When Hf17Ge18 (P21) is calculated with r2SCAN meta-GGA, the bulk modulus B is 131 GPa.

When orthorhombic TaNi2Pd (Pmmn) is calculated with r2SCAN meta-GGA, the bulk modulus B is 236 GPa.

When rhombohedral Re3C2 (R-3m) is calculated with r2SCAN meta-GGA, the bulk modulus B is 423 GPa.

When orthorhombic La2Pt (Pnma) is calculated with r2SCAN meta-GGA, the bulk modulus B is 52 GPa.

When IrPd2B (Pnma) is calculated with r2SCAN meta-GGA, the bulk modulus B is 232 GPa.

When tetragonal Ti2Ru2Rh2Ga3 (I4/mmm) is calculated with r2SCAN meta-GGA, the bulk modulus B is 202 GPa.

When TaNiPd2 (I4/mmm) is calculated with DFT-LDA, the bulk modulus B is 261 GPa.

We ran r2SCAN+rVV10 on tetragonal SrAgTeF (P4/nmm) and found that its bulk modulus B is 55 GPa.

We ran r2SCAN meta-GGA on tetragonal ordered ScAs0.5P0.5 (P4/nmm) and found that its bulk modulus B is 96 GPa.

We ran r2SCAN meta-GGA on hexagonal Mg2PtSi (P63/mmc) and found that its bulk modulus B is 108 GPa.

We ran r2SCAN meta-GGA on LaCu4Al (Cmmm) and found that its bulk modulus B is 104 GPa.

When Mg4HfSn4GeF30 (P-1) is calculated with r2SCAN meta-GGA, the bulk modulus B is 20 GPa.

Experimentally, CoAl (Pm-3m) has a bulk modulus of 162 GPa. We ran r2SCAN meta-GGA on B2 CoAl and found that its bulk modulus B is 177 GPa.

We ran r2SCAN meta-GGA on orthorhombic YNi4Ru (Cmmm) and found that its bulk modulus B is 158 GPa.

When Ag2CdSnTe3S (Cm) is calculated with r2SCAN+rVV10, the bulk modulus B is 46 GPa.

When monoclinic Sc5Se6S2 (P21) is calculated with r2SCAN+rVV10, the bulk modulus B is 50 GPa.

We ran r2SCAN+rVV10 on tetragonal Ca2ZnN2 (I4/mmm) and found that its bulk modulus B is 91 GPa.

When rhombohedral V3C2 (R-3c) is calculated with GGA-PBEsol, the bulk modulus B is 278 GPa.

When hexagonal SnH6C2P2O6 (P63) is calculated with r2SCAN+rVV10, the bulk modulus B is 14 GPa.

When triclinic La4V3SiO16 (P1) is calculated with r2SCAN+U, the bulk modulus B is 103 GPa.

We ran r2SCAN meta-GGA on cubic LuHfN2 (Fd-3m) and found that its bulk modulus B is 236 GPa.

We ran r2SCAN+rVV10 on monoclinic Ta35AgTe5Se5 (P2) and found that its bulk modulus B is 95 GPa.

Experiment gives SrWO4 (I41/a) a bulk modulus of 64 GPa. We ran r2SCAN+rVV10 on tetragonal SrWO4 (I41/amd) and found that its bulk modulus B is 73 GPa.

When orthorhombic CsBa3Ge4 (Pmmn) is calculated with r2SCAN meta-GGA, the bulk modulus B is 24 GPa.